First-principles data

MACE-MPA-0 (machine-learned potential) run on CdB2ZrO6 (R-3), ε_biax = +2% in the (0001) plane finished: mean atomic volume = 11.6 A^3/atom
MACE-MPA-0 (machine-learned potential) run on HgSiSb2 (R3m), at 1.5 GPa finished: mean atomic volume = 31.3 A^3/atom
DFT (PBE) run on NaCl-type HgS, at 2 GPa finished: mean atomic volume = 21.1 A^3/atom [observed: HgS (F-43m) at ambient pressure: volume 25.05 Å³/atom (diffraction)]
DFT (PBEsol) run on InSn3 (Fm-3m) finished: mean atomic volume = 26.3 A^3/atom